At the rev-vdW-DF2 level, SbSeI in P3m1 shows a softest optical mode frequency at q = 0 (negative if unstable) of 71.21 cm⁻¹, an average κ$_{L}$ at 300 K of 2.226 W/(m·K), a κ$_{lat}$ ⊥ c at 300 K of 2.924 W/(m·K) and an average lattice thermal conductivity of the isotopically pure crystal at 300 K of 2.235 W/(m·K). At the r2SCAN level, Ti3Zn2Ge in P4/mmm shows a calculated E$_{g}$ of 0.00 eV. At the HSE06 level, InAl$_{3}$Ga$_{3}$P$_{4}$Sb$_{3}$ in Cm, monoclinic shows a calculated E$_{g}$ of 0.94 eV. At the HSEsol level, RbCoF$_{6}$ in R$\bar{3}$m, rhombohedral (at the lattice parameters of RbIrF$_{6}$) shows a net magnetization of 0.25 μ_B/atom. At the r2SCAN level, SrHfNb$_{2}$O$_{8}$ in P$\bar{3}$m1, trigonal shows a CBM effective mass of 1.00 m_e. According to BEEF-vdW, In$_{2}$Al$_{2}$N$_{3}$As in Pmm2, orthorhombic has a density of states within about 0.2 eV of the Fermi energy of 0.122 states/eV per atom. At the PET-OMat-S (machine-learned potential) level, NiTi in P21/m (+3.6% shear strain between [100] and [010]) shows a strain-induced change in total energy of 4.298 meV per atom and a shear stress σ$_{s}$ of 2.761 GPa. At the r2SCAN+SOC level, ZrNbRuC in P$\bar{6}$m2, hexagonal shows an average volume per atom of 14.6 Å^3/atom. According to vdW-DF3-opt1, cubic Na$_{3}$Sb has an average volume per atom of 25.6 Å^3/atom. In the lab, Na3Sb (P63/mmc) shows a volume of 29.48 Å³/atom (diffraction). At the PET-MAD-S 1.6 (machine-learned potential) level, NaAlS$_{2}$ in R$\bar{3}$m, rhombohedral (remark: doubtful: the cell is unstable against strain in DFT) shows an elastic tensor component C$_{11}$ of 102.1 GPa, an elastic tensor component C$_{12}$ of 25.46 GPa, an elastic tensor component C$_{13}$ of 12.31 GPa, an elastic tensor component C$_{33}$ of 186.1 GPa and an elastic tensor component C$_{44}$ of -26.49 GPa. According to PET-OMat-S (machine-learned potential), Al$_{3}$PAsSb in Cm, monoclinic has a K$_{0}$ of 64 GPa. According to PBEsol, Sr$_{2}$AuP in Fm$\bar{3}$m, cubic has an average volume per atom of 25.5 Å^3/atom. At the HSE06 level, SrBi$_{2}$SnO$_{6}$ in R3, rhombohedral (under 4 GPa) shows a calculated direct band gap of 4.114 eV. At the PBEsol level, Mn2SiMoC4 in P3m1 shows a K$_{0}$ of 208 GPa. According to WC, GaB$_{2}$P$_{3}$ in P3m1, trigonal ((0001)-plane biaxial strain: +0.8%) has a strain-induced change in total energy of 1.148 meV per atom and a mean in-plane stress (negative in compression) of 1.930 GPa. According to PBEsol, Rb$_{2}$KTlCl$_{4}$ in P2/m, monoclinic (remark: doubtful) has a directionally averaged hole effective mass (harmonic mean) of 1.727 m_e. At the PBEsol level, YPd$_{3}$Al$_{2}$ in P6/mmm, hexagonal shows an elastic tensor component C$_{33}$ of 259.0 GPa, an elastic tensor component C$_{44}$ of 61.91 GPa, an orientationally averaged unscreened plasma frequency of 5.482 eV, an in-plane Drude plasma frequency of 3.821 eV, a Drude plasma energy ħω_p along the c axis of 7.807 eV and a direction-averaged ρλ of 11.53 10⁻¹⁶ Ω m². At the rigid-ion Morse (force field) level, SrZnO$_{2}$ in R$\bar{3}$m, rhombohedral ((0001)-plane biaxial strain: -1.2%) (remark: doubtful: it relaxed to a cell whose proportions differ from the given one's by over 8%) shows an average volume per atom of 19.3 Å^3/atom. Experimentally, unstrained SrZnO2 (Pnma) has a volume of 13.90 Å³/atom (diffraction). At the PBEsol level, KNaPb2Br6 in R3 (+0.8% uniaxial strain along [1-100]) shows an average volume per atom of 35.2 Å^3/atom. At the r2SCAN level, TiSiC2 in P-4m2 shows an a-axis length of 3.182 Å, a unit-cell edge length c of 9.258 Å, a calculated density of 3.542 g/cm³, an average nearest-neighbour interatomic distance of 1.946 Å, a min. C–1NN distance of 1.902 Å and a maximum first-shell C–neighbour separation r$_{max}$ of 2.038 Å. At the r2SCAN level, Ba2SrLa3Ca6 in I4mm (-1.5% biaxial strain in the (110) plane) shows an a-axis length of 6.210 Å, a unit-cell edge length c of 28.28 Å, a calculated density of 3.107 g/cm³, an average nearest-neighbour interatomic distance of 3.826 Å, a min. Ca–1NN distance of 3.715 Å and a maximum first-shell Ca–neighbour separation r$_{max}$ of 4.493 Å. At the r2SCAN level, CrTiSi$_{3}$C$_{5}$ in P3m1, trigonal ((0001)-plane biaxial strain: +0.5%) shows a lattice strain Δd/d$_{0}$ of the (0001) planes of -0.254 %. According to PBEsol, BaZnOSe in P3m1 has a K$_{0}$ of 58 GPa. According to PBEsol, BaNiIn in P6$_{3}$/mmc, hexagonal (remark: without LO-TO splitting) has a maximum zone-center phonon frequency (no LO-TO splitting) of 177 cm⁻¹.